{"formula": "Magnéli phase Ti6O11", "sg": "P-1", "xc": "rev-vdW-DF2", "remark": "has imaginary modes; open d shells are described poorly without a U", "volume [Å³/atom]": 11, "experimental value": "volume 10.52 Å³/atom (diffraction)"}
{"formula": "Al(C2H5)2(CH3) adsorbate on Al3Ti(110), Al-terminated", "xc": "optB88-vdW//rev-vdW-DF2", "remark": "the same calculation in rev-vdW-DF2 missed its lab check; some starts fell apart, so it may be short-lived", "adsorption energy (negative if bound) [eV]": -1.05, "formation energy (against Al(s), CH4(g) and H2(g)) [eV]": 2.36}